First-principles data

hcp osmium
functional: PBE+SOC
density of states within about 0.2 eV of the Fermi level: 0.592 states/eV per atom
mean Fermi velocity: 7.600 10⁵ m/s

cubic RuCoSi (F$\bar{4}$3m, no. 216)
functional: PBEsol
density of states within about 0.2 eV of the Fermi level: 0.932 states/eV per atom
mean Fermi velocity: 2.340 10⁵ m/s
spin polarisation near the Fermi level: -1.47 %
shear modulus (Hill average): 42.67 GPa
Young's modulus (Hill average): 120.3 GPa
elastic constant C11: 280.2 GPa

NaTl-type LiGa
functional: r²SCAN
Drude plasma energy (mean over directions): 1.923 eV
resistivity times mean free path, ρλ (mean over directions): 83.32 10⁻¹⁶ Ω m²

trigonal ordered Si$_{0.5}$Ge$_{0.5}$ (P$\bar{3}$m1, no. 164), +2.4% uniaxial strain along [0001]
functional: GFN1-xTB (tight binding)
volume: 23 Å³/atom

hexagonal lithium arsenide (Li$_3$As) (P6$_3$/mmc, no. 194)
functional: PBEsol+SOC
hole mass (harmonic mean over directions): 0.434 m_e

cubic strontium fluoride, at 6 GPa
functional: GW (G0W0@PBE)
computed band gap: 10.6 eV

AlBP2 (R3m), +2% uniaxial strain along [11-20]
functional: PBEsol
volume: 16 Å³/atom

trigonal AuCuAl$_2$ (P3m1, no. 156)
functional: PBEsol
lowest optical phonon at the zone centre (negative if imaginary): 72.72 cm⁻¹

TiMoN (P3m1)
functional: r²SCAN
energy of formation: -0.9 eV/atom

antifluorite Na2Se (Fm-3m)
functional: PET-OMAD-S (machine-learned potential)
Poisson's ratio (Hill average): 0.252
longitudinal speed of sound in a polycrystal: 3.963 km/s
transverse speed of sound in a polycrystal: 2.282 km/s
elastic Debye temperature: 254.7 K

sphalerite-type cadmium telluride, at 4 GPa
functional: r²SCAN
hole mass (harmonic mean over directions): 0.216 m_e
experiment: CdTe (F-43m) at ambient pressure: hole mass = 0.72 mₑ (of the heavy hole)

cubic zinc telluride (ZnTe) (F$\bar{4}$3m, no. 216), at 0.5 GPa
functional: PBEsol
volume: 28 Å³/atom
experiment: ZnTe (F-43m) at ambient pressure: volume = 28.22 Å³/atom (diffraction)

tetragonal TiCuAl$_4$ (I4/mmm, no. 139)
functional: PBEsol
remark: without LO-TO splitting
top optical phonon: 412 cm-1

Pb2SnSSe2 (I4mm)
functional: r²SCAN
energy of formation: -0.6 eV/atom

c-boron phosphide, +2.4% uniaxial strain along [111], other dimensions held
functional: GFN1-xTB (tight binding)
energy relative to the unstrained cell: 7.742 meV/atom
uniaxial stress, positive in tension: 8.444 GPa

rhombohedral WVC$_2$ (R3m, no. 160)
functional: PBEsol
density of states within about 0.2 eV of the Fermi level: 0.596 states/eV per atom
mean Fermi velocity: 3.951 10⁵ m/s
shear modulus (Hill average): 55.75 GPa
Young's modulus (Hill average): 155.3 GPa
elastic constant C11: 309.9 GPa
elastic constant C12: 201.2 GPa